NiMo2O7 [C2/c, monoclinic]
functional: r2SCAN+U+rVV10
remark: the magnetic order is undecided
largest atom-resolved magnetic moment: 1.69 μB
magnetic polarization J: 0.21 T
energy change from FM to the most stable non-FM ordering: 0.0 meV per magnetic atom

NiRuSbO6 [Cmmm]
functional: r2SCAN+U
largest atom-resolved magnetic moment: 1.65 μB
magnetic polarization J: 0.00 T
energy change from FM to the most stable non-FM ordering: -107 meV per magnetic atom

Li2CaCrC2H2 [P63/mmc]
functional: DFT-r2SCAN
largest atom-resolved magnetic moment: 1.32 μB
magnetic polarization J: 0.00 T
Fermi-level spin polarization magnitude: 0.00 %
energy change from FM to the most stable non-FM ordering: -73.5 meV per magnetic atom

LaMnFeCrN4 [Pmm2, orthorhombic]
functional: r2SCAN+rVV10
largest atom-resolved magnetic moment: 3.11 μB
magnetic polarization J: 0.00 T
Fermi-level spin polarization magnitude: 0.00 %
energy change from FM to the most stable non-FM ordering: -99 meV per magnetic atom

Ni2WO5 [P4mm, tetragonal]
functional: r2SCAN+U
largest atom-resolved magnetic moment: 1.64 μB
magnetic polarization J: 0.00 T
Fermi-level spin polarization magnitude: 0.00 %
energy change from FM to the most stable non-FM ordering: -13 meV per magnetic atom

Co2Al2S5 [Pm]
functional: r2SCAN+rVV10
largest atom-resolved magnetic moment: 2.21 μB
magnetic polarization J: 0.00 T
energy change from FM to the most stable non-FM ordering: -176 meV per magnetic atom

Ba2NiPdO5 [C2/c, monoclinic]
functional: r2SCAN+U
largest atom-resolved magnetic moment: 0.85 μB
magnetic polarization J: 0.00 T
energy change from FM to the most stable non-FM ordering: -18 meV per magnetic atom

CuCd2O3 [P2_1/c, monoclinic]
functional: r2SCAN+U
remark: the magnetic order is undecided
largest atom-resolved magnetic moment: 0.67 μB
magnetic polarization J: 0.00 T
energy change from FM to the most stable non-FM ordering: -1 meV per magnetic atom

Mn2O3 (manganese(III) oxide) [Pa-3, cubic]
functional: r2SCAN+U
largest atom-resolved magnetic moment: 3.90 μB
magnetic polarization J: 1.76 T
Fermi-level spin polarization magnitude: 100 %
energy change from FM to the most stable non-FM ordering: 22 meV per magnetic atom
measured: Mn2O3 (Pbca): ordered moment 4.2 μB (for Mn, 2 K, neutron powder diffraction)

BaWC2 [P1, triclinic]
functional: r2SCAN+rVV10
remark: the magnetic order is undecided
largest atom-resolved magnetic moment: 0.08 μB
magnetic polarization J: 0.01 T
Fermi-level spin polarization magnitude: 3 %

Ba2Cu5O10 [P2/m, monoclinic]
functional: DFT-r2SCAN
largest atom-resolved magnetic moment: 0.12 μB
magnetic polarization J: 0.04 T
Fermi-level spin polarization magnitude: 91 %
energy change from FM to the most stable non-FM ordering: 17 meV per magnetic atom

Mn4C3N [P-43m, cubic]
functional: DFT-r2SCAN
largest atom-resolved magnetic moment: 2.20 μB
magnetic polarization J: 1.24 T
Fermi-level spin polarization magnitude: 2 %
energy change from FM to the most stable non-FM ordering: 53 meV per magnetic atom